Simulation summary

Within DFT-PBEsol, TiVMoCo (F-43m) is found to have a phonon-limited resistivity at 300 K of 21 μΩ cm.
Within DFT-PBEsol, Sc2C (I4_1/amd) (lattice parameters set to Sc2O values) is found to have a phonon-limited resistivity at 300 K of 44 μΩ cm.
Within DFT-r2SCAN, V3Mo3Si2 (R32) is found to have a phonon-limited resistivity at 300 K of 40 μΩ cm.
Within DFT-r2SCAN, Hf4AsN2S (P-6m2) is found to have a phonon-limited resistivity at 300 K of 38 μΩ cm.
Within DFT-r2SCAN, BaMgCu2Si2 (P-3m1) is found to have a phonon-limited resistivity at 300 K of 26 μΩ cm.
PtRh (Pmmn) was studied in DFT-r2SCAN, where its phonon-limited resistivity at 300 K equals 10 μΩ cm.
Lu2SbTe (R3m) (lattice parameters set to Y2SbTe values) was studied in DFT-r2SCAN, where its phonon-limited resistivity at 300 K equals 130 μΩ cm.
Experiment gives MgZn5 (phase not stated) a resistivity of 23.697 μΩ cm (polycrystal, 313 K, electrical conductivity, deformed sample). Within DFT-r2SCAN, MgZn5 (P-6m2) is found to have a phonon-limited resistivity at 300 K of 8 μΩ cm.
Within DFT-r2SCAN, Mo2GeSi3 (Amm2) is found to have a phonon-limited resistivity at 300 K of 18 μΩ cm.
Experiment gives Pt3Sn (Pm-3m) a resistivity of 162 μΩ cm (film, 60 nm, 295 K, DC transport on a Hall bar). Within DFT-PBEsol, Pt3Sn (P6_3/mmc) (lattice parameters set to Ni3Sn values) is found to have a phonon-limited resistivity at 300 K of 8 μΩ cm.
Within DFT-r2SCAN, MoVN2 (P-6) is found to have a phonon-limited resistivity at 300 K of 15 μΩ cm.
HfZrNbN3 (P-6m2) was studied in DFT-PBEsol, where its phonon-limited resistivity at 300 K equals 41 μΩ cm.
In2NAs (R3m) (lattice parameters set to In2NP values) was studied in DFT-PBEsol (remark: doubtful), where its phonon-limited resistivity at 300 K equals 95 μΩ cm.
Within DFT-r2SCAN, MgScAuCu (F-43m) (lattice parameters set to MgScIrCu values) is found to have a phonon-limited resistivity at 300 K of 12 μΩ cm.
Within DFT-PBEsol, BaCaZn2Sn2 (P-3m1) is found to have a phonon-limited resistivity at 300 K of 54 μΩ cm.
Within DFT-r2SCAN, RuCu2 (Cmcm) is found to have a phonon-limited resistivity at 300 K of 24 μΩ cm.
Ba2CuAu (R3m) (lattice parameters set to Ba2CuZn values) was studied in DFT-PBEsol, where its phonon-limited resistivity at 300 K equals 28 μΩ cm.
Sr2AuAl7 (P-4m2) was studied in DFT-r2SCAN, where its phonon-limited resistivity at 300 K equals 19 μΩ cm.
Li2PtAl (F-43m) was studied in DFT-PBEsol (remark: doubtful: two programs disagree under PBEsol), where its phonon-limited resistivity at 300 K equals 7 μΩ cm.
Within DFT-PBEsol, WPt3Cu2 (P4/mmm) is found to have a phonon-limited resistivity at 300 K of 12 μΩ cm.
Cu6SnSb (Fm-3m) (lattice parameters set to Rh6SnSb values) was studied in DFT-r2SCAN, where its phonon-limited resistivity at 300 K equals 11 μΩ cm.
WP2 (Cmc21) (+6.75% shear strain between [010] and [100]) was studied in DFT-r2SCAN, where its phonon-limited resistivity at 300 K equals 36 μΩ cm.
LaPt4Ag (F-43m) was studied in DFT-r2SCAN, where its phonon-limited resistivity at 300 K equals 38 μΩ cm.
Within DFT-PBEsol, Ti3C2Ga MAX phase is found to have a phonon-limited resistivity at 300 K of 17 μΩ cm.
Within DFT-PBEsol, ZrRuCuZn (Pmmm) is found to have a phonon-limited resistivity at 300 K of 29 μΩ cm.
Within DFT-r2SCAN, TaNi2Ga (P4/mmm) (on the lattice of VNi2Ga) is found to have a phonon-limited resistivity at 300 K of 10 μΩ cm.
Within DFT-PBEsol, Nb2CN (Amm2) is found to have a phonon-limited resistivity at 300 K of 57 μΩ cm.
BaSrTiNbO6 (F-43m) (on the lattice of BaSrZrNbO6) was studied in DFT-PBEsol, where its phonon-limited resistivity at 300 K equals 29 μΩ cm.
BaNiCuSi (P6_3mc) was studied in DFT-PBEsol, where its phonon-limited resistivity at 300 K equals 20 μΩ cm.
Within DFT-r2SCAN, HfMoCN (P31m) is found to have a phonon-limited resistivity at 300 K of 100 μΩ cm.
Within DFT-r2SCAN, HfAu2 (I4/mmm) (remark: doubtful) is found to have a phonon-limited resistivity at 300 K of 53 μΩ cm.
In the lab, unstrained Hf2Ge (I4/mcm) shows a resistivity of 40 μΩ cm (polycrystal, 293 K, four-probe). Within DFT-PBEsol, Hf2Ge (I4/mcm) (+4.5% uniaxial strain along [100]) is found to have a phonon-limited resistivity at 300 K of 26 μΩ cm.